Simulation summary

Ta5VRhNi (P1) by GGA-PBEsol -> atomic volume 16 Å³ per atom
PbGeSeO₆ (P312, trigonal) by r²SCAN -> atomic volume 13 Å³ per atom
CsIBr₂ (cesium dibromoiodide) (P6₃/mmc, hexagonal) by WC -> atomic volume 58 Å³ per atom
ScGa₃Al₃N₇ (Cm, monoclinic), -4.5% [010] uniaxial strain by r²SCAN -> atomic volume 11 Å³ per atom
CsRb₂CdF₅ (Immm, orthorhombic), -0.75% (100) biaxial strain by r²SCAN -> atomic volume 21 Å³ per atom
Pb5SnZnSe7 (R3m) by GFN1-xTB (tight binding) -> atomic volume 25 Å³ per atom
CuAl2-type iron digermanide, +3% [100] uniaxial strain by MACE-MPA-0 (machine-learned potential) -> atomic volume 15 Å³ per atom
CsLaSTe (R3m, rhombohedral), -2.4% (0001) biaxial strain by GGA-PBEsol -> atomic volume 35 Å³ per atom
Pd₈SeS (P-4, tetragonal) by r²SCAN -> atomic volume 15 Å³ per atom
Hf₃NbO₈ (Cmmm, orthorhombic), +4.5% [010] uniaxial strain by GGA-PBEsol -> atomic volume 11 Å³ per atom
InGa6As3Sb4 (R3m) by GGA-PBEsol -> atomic volume 27 Å³ per atom
Hg₂SeTe (R3m, rhombohedral) by GGA-PBEsol -> atomic volume 32 Å³ per atom
GdLi₂Au₃ (P4/mmm, tetragonal) by SevenNet-l3i5 (machine-learned potential) -> atomic volume 19 Å³ per atom
FeSi₂ (iron disilicide) (Cmce, orthorhombic), pressurized to 6 GPa by PET-OMAD-S (machine-learned potential) -> atomic volume 12 Å³ per atom; vs expt.: FeSi2 (Cmce) at ambient pressure: volume 12.54 Å³/atom (diffraction)
SiP (R3m) by rVV10 -> atomic volume 21 Å³ per atom; vs expt.: SiP (Cmc21): volume 20.64 Å³/atom (293 K, diffraction)
GeSc₂S₂Te₂ (Imm2, orthorhombic), +1.5% [010] uniaxial strain by GGA-PBEsol -> atomic volume 24 Å³ per atom
TlIn₄I₅ (R-3m, rhombohedral) by HSE -> atomic volume 44 Å³ per atom
Pt₇Ni (Fm-3m, cubic), -1% [111] uniaxial strain by EAM (force field) -> atomic volume 14 Å³ per atom
C4H10N4O2 (P21/c) by PET-MAD-S 1.6+D3(BJ) (machine-learned potential) -> atomic volume 8 Å³ per atom; vs expt.: volume 8.16 Å³/atom (173 K, diffraction)
C₇H₆FN₃O₄S₂ (P1, triclinic), -1.2% (001) biaxial strain by PET-OMAD-S+D3(BJ) (machine-learned potential) -> atomic volume 11 Å³ per atom
Mg₅ZnSSe₅ (R3, rhombohedral) by PET-OMAD-S (machine-learned potential) -> atomic volume 25 Å³ per atom
Ag₂CuIn₄ (C2/m, monoclinic), pressurized to 1 GPa by r²SCAN -> atomic volume 21 Å³ per atom
CdWF6 (R-3) by PET-OMat-S (machine-learned potential) -> atomic volume 27 Å³ per atom
Sr₂IrO₄ (distrontium iridium tetroxide) (P4/mmm, tetragonal), -1% (100) biaxial strain by r²SCAN -> atomic volume 16 Å³ per atom; vs expt.: unstrained Sr2IrO4 (I41/acd): volume 13.89 Å³/atom (diffraction)
CCrMo (P3m1) by r²SCAN -> atomic volume 11 Å³ per atom
Ni₃Pt₄Cu (P4/mmm, tetragonal), +2% [001] uniaxial strain by DFT-LDA -> atomic volume 13 Å³ per atom
Sc₅In₄Ge (P4/mmm, tetragonal) by GGA-PBEsol -> atomic volume 21 Å³ per atom
Pd7Sn3 (C2/m), +2% biaxial strain in the (001) plane by GGA-PBEsol -> atomic volume 16 Å³ per atom
Au8Ag3 (C2/m), +3% biaxial strain in the (001) plane by GGA-PBEsol -> atomic volume 17 Å³ per atom
CClP (I4mm, tetragonal), pressurized to 1.5 GPa by HSE06+D3 -> atomic volume 27 Å³ per atom
laitakarite (Bi₄Se₃), -1.2% [0001] uniaxial strain by r²SCAN+D3(BJ) -> atomic volume 30 Å³ per atom; vs expt.: unstrained Bi4Se3 (R-3m): volume 30.08 Å³/atom (diffraction)
Y₃RhAgPdGa₃ (P-6, hexagonal) by HSE -> atomic volume 20 Å³ per atom